| Formula | Symmetry | Case | Method | Remark | Result | experiment |
|---|---|---|---|---|---|---|
| Fe3Cu | P63/mmc | - | HSE06 | - | lowest optical phonon at the zone centre (negative if imaginary) 76.16 cm⁻¹ | - |
| V2S3Te | P3m1 | - | HSE06 | doubtful: it includes the strain energy of another functional's geometry | energy of formation -0.92 eV/atom | - |
| MoCu2Al | #123 | - | r²SCAN | - | density of states within about 0.2 eV of the Fermi level 0.486 states/eV per atom; mean Fermi velocity 3.754 10⁵ m/s; Drude plasma energy (mean over directions) 4.088 eV; Drude plasma energy (in the basal plane) 4.124 eV; Drude plasma energy (along c) 4.016 eV; resistivity times mean free path, ρλ (mean over directions) 13.12 10⁻¹⁶ Ω m² | - |
| AgBSiO4 | #82 | - | MS-PBEl | - | volume 11.5 Å³/atom | - |
| ordered KLiMg0.5Zn0.5Te2 | #8 | - | LAK | - | mean electron mass 0.22 m_e | - |
| Ti2C (dititanium carbide) | #136 | - | MVS | - | density of states within about 0.2 eV of the Fermi level 0.578 states/eV per atom | - |
| 15R-silicon carbide | - | -1.6% uniaxial strain along [11-20] | r²SCAN | - | energy relative to the unstrained cell 4.245 meV/atom; uniaxial stress, positive in tension -8.317 GPa | - |
| Ga5N4Sb | #8 | - | MACE-MPA-0 (machine-learned potential) | - | energy of formation -0.18 eV/atom | - |
| fluorite-type cobalt disilicide | - | - | PET-OMat-S (machine-learned potential) | - | volume 12.8 Å³/atom | volume = 12.87 Å³/atom (diffraction) |
| InGaAsP | P-4m2 | +0.75% uniaxial strain along [001] | HISS | - | calculated band gap 1.64 eV | - |
| Rb2PdF2IBr | #6 | - | r2SCAN+D3(BJ) | - | mean electron mass 1.00 m_e | - |
| Sr2ZrPdO6 | #225 | - | PBEsol | doubtful | hole mass (harmonic mean over directions) 1.979 m_e | - |
| Ti3CN2 | I4/mmm | - | PBEsol+DMFT | - | largest lasting moment of a d shell in the paramagnet 0.075 μB; largest instantaneous moment of a d shell 1.476 μB; mass enhancement of the quasiparticles 1.143 | - |
| ordered Ga0.5Al0.5BN2 | #8 | -0.8% biaxial strain in the (100) plane | PBEsol | - | volume 8.2 Å³/atom | - |
| AgF (silver fluoride) | #139 | on the lattice of HgF | rVV10 | - | lowest optical phonon at the zone centre (negative if imaginary) 36.49 cm⁻¹ | - |
| Nb3Ag2 | #69 | - | HISS | - | density of states within about 0.4 eV of the Fermi level 0.488 states/eV per atom | - |
| Hf2Si | I4/mcm | -1.2% biaxial strain in the (001) plane | PET-OMAD-S (machine-learned potential) | without LO-TO splitting | top optical phonon 341 cm-1 | - |
| MoAl2 | Cmcm | - | PBEsol | without LO-TO splitting | top optical phonon 424 cm-1 | - |
| Hf2Ti2Al3 | P6/mmm | - | PET-OMat-S (machine-learned potential) | - | lowest optical phonon at the zone centre (negative if imaginary) 89.87 cm⁻¹ | - |
| FePd2Cu | #123 | -0.75% uniaxial strain along [001] | r²SCAN | - | lowest optical phonon at the zone centre (negative if imaginary) 105.1 cm⁻¹ | - |
| ordered Al2As0.5Sb0.5Bi | #10 | at 2 GPa | HSE06 | - | calculated band gap 0.00 eV | - |
| Sc4As3Se | Pm-3m | - | optB88-vdW | - | energy of formation -1.61 eV/atom | - |
| KBaSb | P4/nmm | - | r2SCAN0 | - | calculated band gap 2.21 eV | - |
| TiCuGa2 | #123 | - | HSE06 | without LO-TO splitting | top optical phonon 296 cm-1 | - |